Cu3Ni3Si2 (R-3m) was studied in LDA (VWN), where its density of states N(E) averaged over approximately EF ± 0.2 eV equals 0.411 states/eV per atom.
Mg2O6SnZr (P4/mmm) was studied in MACE-MPA-0 (machine-learned potential), where its incompressibility equals 166 GPa.
Within PBEsol, N2O3Ti3 (Cmcm) is found to have a volume per atom of 11.3 A^3/atom.
Within PET-OMat-S (machine-learned potential), Ru3W (Pmmm) is found to have a volume per atom of 14.4 A^3/atom.
Ge5Si9 (R3m) (-1.5% uniaxial strain along [0001]) was studied in LDA, where its electron effective mass equals 0.27 m₀.
ordered SnTe0.75Se0.25 (R3m) (using the Ge4Te3Se cell parameters) was studied in HSE06 (remark: doubtful: the step to a band edge, which was taken from another method's bands, may not hold here), where its calculated energy gap equals 0.00 eV.
AlB7N8 (Cmm2) was studied in PBE+D3(BJ), where its harmonic average of the effective mass of holes over crystal directions equals 1.681 m₀.
Experimentally, unstrained SiZr (B27, Pnma) has a band gap of 0 eV (metallic, no gap). Within PBEsol, FeB-type SiZr (ε_biax = +3% in the (001) plane) is found to have a calculated energy gap of 0.00 eV.
Ag2F5Li3 (I4/mmm) (at 6 GPa) was studied in PBEsol, where its volume per atom equals 9.7 A^3/atom.
BaMn2O6Pb (P-6m2) was studied in r2SCAN (remark: doubtful: it includes the strain energy of another functional's geometry), where its E_form equals -2.13 eV/atom.
Within LDA, rocksalt NZr is found to have a density of states N(E) averaged over approximately EF ± 0.2 eV of 0.317 states/eV per atom and a Fermi-surface average of vF of 10.64 10⁵ m/s.
Experiment gives unstrained Ta2O5 (Amm2) a band gap of 4.0 eV (powder, diffuse reflectance). Within HSE06@PBE, Ta2O5 (Cmmm) (+0.5% biaxial strain in the (001) plane) is found to have a calculated lowest direct band-gap energy E_dir of 4.569 eV.
An ultrathin sheet of HfSe2SnTe2 was studied in r2SCAN (remark: doubtful), where its density of states N(E) averaged over approximately EF ± 0.2 eV equals 0.151 states/eV per atom.
In the lab, unstrained MnNaO2 (P-1) shows an ordered moment of 2.92 μB (for Mn, neutron powder diffraction). MnNaO2 (P-1) (uniaxially strained by +1% along [001], zero transverse strain) was studied in vdW-DF, where its maximum local spin moment equals 3.466 Bohr magnetons.
Within PBE, 2H-CuInO2 is found to have a lowest optical-branch frequency at the BZ center (negative for an imaginary mode) of 35.03 cm-1.
Within LDA, Li2GaBO4 (C2/m) is found to have an electron effective mass of 0.52 m₀.